Computed values

compound & symmetry & experiment & theory & theoretical VBM–CBM gap [eV] \\
\hline
Ruddlesden-Popper Sr2SnO4 & I4/mmm & Sr2SnO4 (Cmce): optical gap = 4.6 eV (roughly, at an unstated temperature, by optical absorption) & DFT-HSE06 & 4.53 \\